{"formula": "O₆Pb₂RuTi", "sg": "Fm-3m", "xc": "SevenNet-0 (machine-learned potential)", "volume per atom [Å3/atom]": 12.6}
{"formula": "Pt₂Se₆Zr", "sg": "P-3m1", "case": "[1-100] axis strained uniaxially by -2%", "xc": "PBE+D3(BJ)", "near-Fermi-level density of states (DOS, window half-width ≈ 0.2 eV) [states/eV per atom]": 0.147, "strain energy per atom [meV atom⁻¹]": 3.240, "uniaxial stress (+ tensile, − compressive) [GPa]": -2.399}
{"formula": "B2 YRh", "sg": "Pm-3m", "xc": "SCAN", "volume per atom [Å3/atom]": 19.8, "experiment": "volume 19.77 Å³/atom (diffraction)"}
{"formula": "HfN₅Ti₂Zr₂", "sg": "R-3m", "case": "(0001) biaxial strain, ε = -2.4%", "xc": "PBEsol", "length of lattice vector a [Å]": 3.053, "unit cell dimension c [Å]": 38.76, "density [g/cc]": 8.384, "mean NN distance [Å]": 2.164, "minimum distance from Hf to its nearest neighbors [Å]": 2.201, "distance from hafnium to the furthest atom in its first coordination sphere [Å]": 2.201}
{"formula": "CHf₂N", "sg": "R-3m", "xc": "PBEsol", "near-Fermi-level density of states (DOS, window half-width ≈ 0.2 eV) [states/eV per atom]": 0.227}
{"formula": "Mo₃NbS₄Se₄", "sg": "P3m1", "case": "(0001) biaxial strain, ε = +4.5%", "xc": "PBE+D3(BJ)", "strain perpendicular to the (0001) plane [%]": -1.593}
{"formula": "AlLa₆Sn", "sg": "P4/mmm", "xc": "PBEsol", "volume per atom [Å3/atom]": 29.7}
{"formula": "TaTi3Si4", "sg": "Pmmm", "case": "at 3 GPa", "xc": "r²SCAN", "volume per atom [Å3/atom]": 14.5}
{"formula": "O₃Sb₂", "case": "ultrathin sheet", "xc": "PBEsol", "mean NN distance [Å]": 1.978, "thickness excluding van der Waals radii [Å]": 2.563, "length of lattice vector a [Å]": 4.180, "lattice constant b [Å]": 17.96, "average of the 3 shortest interatomic distances from the Sb site [Å]": 2.052}
{"formula": "NbO₈TaY₂", "sg": "C2", "xc": "PBEsol", "remark": "doubtful", "electron effective mass m* [m_e]": 2.62}
{"formula": "A-La₂O₃", "case": "(11-20) biaxial strain, ε = -4.5%", "xc": "MACE-MPA-0 (machine-learned potential)", "volume per atom [Å3/atom]": 15.8, "experiment": "unstrained La2O3 (Ia-3): volume 18.62 Å³/atom (diffraction)"}
{"formula": "Al₂Ga₃InP₆", "sg": "Pm", "case": "[010] axis strained uniaxially by +0.5%", "xc": "GFN1-xTB (tight binding)", "volume per atom [Å3/atom]": 22.6}
{"formula": "beta-AgI", "sg": "P63mc", "xc": "PBE+SOC", "calculated smallest valence-to-conduction band gap at the same k-point [eV]": 1.373, "experiment": "band gap 2.8 eV"}
{"formula": "CsTlP2S6", "sg": "Imm2", "xc": "PBEsol", "volume per atom [Å3/atom]": 26.8}
{"formula": "Cu3Au-type Ir₃Zr", "case": "(001) biaxial strain, ε = -0.5%", "xc": "PBE", "density [g/cc]": 17.71, "mean NN distance [Å]": 2.799, "minimum distance from Ir to its nearest neighbors [Å]": 2.799, "distance from iridium to the furthest atom in its first coordination sphere [Å]": 2.813, "strain perpendicular to the (001) plane [%]": 0.518}
{"formula": "ordered Mg₀.₅Hg₀.₅Se", "sg": "P3m1", "xc": "MACE-MPA-0 (machine-learned potential)", "Voigt–Reuss–Hill shear modulus [GPa]": 15.00, "Hill Young's modulus EH [GPa]": 40.25, "elastic stiffness c11 [GPa]": 63.43, "elastic stiffness c12 [GPa]": 36.13, "elastic stiffness c13 [GPa]": 27.87, "elastic stiffness c33 [GPa]": 71.02}
{"formula": "MoS₂Se₂Sn", "sg": "P3m1", "xc": "PBE+D3(BJ)", "formation enthalpy [eV per atom]": -0.41}
{"formula": "K2Fe3TiF12", "sg": "C2/m", "xc": "PBE+U", "length of lattice vector a [Å]": 12.74, "lattice constant b [Å]": 7.374, "unit cell dimension c [Å]": 7.692, "angle β between the conventional lattice vectors a and c [deg]": 123.5}
{"formula": "LiO₃Ta", "sg": "Cmcm", "xc": "PW91", "volume per atom [Å3/atom]": 14.5, "experiment": "LiO3Ta (R3c): volume 10.57 Å³/atom (293 K, diffraction)"}
{"formula": "AsS₃Tl₃", "sg": "R3m", "xc": "WC", "electron effective mass m* [m_e]": 0.30}
{"formula": "C₅MoZr₄", "sg": "R-3m", "case": "[0001] axis strained uniaxially by +1.6%", "xc": "PBEsol", "near-Fermi-level density of states (DOS, window half-width ≈ 0.2 eV) [states/eV per atom]": 0.242, "strain energy per atom [meV atom⁻¹]": 3.549, "uniaxial stress (+ tensile, − compressive) [GPa]": 6.134}
{"formula": "CoSi₂W", "sg": "P4/mmm", "xc": "optB86b-vdW", "near-Fermi-level density of states (DOS, window half-width ≈ 0.2 eV) [states/eV per atom]": 0.635, "average Fermi velocity [10⁵ m/s]": 4.538}
{"formula": "RhCo3Si4", "sg": "R3", "xc": "PBE", "bulk modulus K [GPa]": 215}
{"formula": "Al₃Cu₂Ru₅", "sg": "P2/m", "case": "at 10 GPa", "xc": "PBEsol", "length of lattice vector a [Å]": 6.516, "lattice constant b [Å]": 2.922, "unit cell dimension c [Å]": 6.530, "density [g/cc]": 9.529, "mean NN distance [Å]": 2.513, "minimum distance from Ru to its nearest neighbors [Å]": 2.508}